Calculated properties

| Crystal | Symmetry | Method | Remark | Result | experiment |
|---|---|---|---|---|---|
| rhombohedral ordered GeTe₀.₇₅Se₀.₂₅ | R3m, rhombohedral | DFT-PBEsol | doubtful: the k-mesh, or the interpolation on it, may be too coarse | mean linear thermal expansion coefficient at 300 K 15.29 10⁻⁶/K | - |
| L21 ZrPd₂In | - | DFT-PBEsol | - | volume 17.4 Å³ per atom | - |
| CuAu-ordered GaP₀.₅As₀.₅ | P4̄m2, tetragonal | DFT-r2SCAN | - | lowest optical phonon at the zone centre (negative if imaginary) 101.0 cm⁻¹; mean lattice thermal conductivity at 300 K 44.21 W/(m K); lattice thermal conductivity across the c axis at 300 K 46.30 W/(m K); lattice thermal conductivity along the c axis at 300 K 40.03 W/(m K); mean lattice thermal conductivity at 300 K with a single isotope of each element 45.49 W/(m K) | GaP0.5As0.5 (alloy, F-43m): thermal conductivity = 0.14 W/(cm K), or 14 W/(m K) (polycrystal, 273 K, Te-, Se- or Si-doped, n = 2-4e18 cm-3) |
| tetragonal beryllium oxide (BeO) | P4₂/mnm, tetragonal | optPBE-vdW | - | volume 7.3 Å³ per atom | volume = 6.97 Å³/atom (diffraction) |
| trigonal MgAu₂ZnAl | P3m1, trigonal | DFT-HSE06 | without LO-TO splitting | top optical phonon 307 cm⁻¹ | - |
| cubic KNa₂P | Fm3̄m, cubic | PET-OMat-S (machine-learned potential) | - | longitudinal speed of sound in a polycrystal 4.322 km/s; transverse speed of sound in a polycrystal 2.409 km/s; elastic Debye temperature 276.8 K | - |
| monoclinic Y₂ScCu₂AgO₆ | C2, monoclinic | DFT-r2SCAN | - | volume 14.8 Å³ per atom | - |
| monoclinic Au₂PbSb₂ | C2/m, monoclinic | DFT-HSE06 | - | density of states within about 0.4 eV of the Fermi level 0.399 states/eV per atom | - |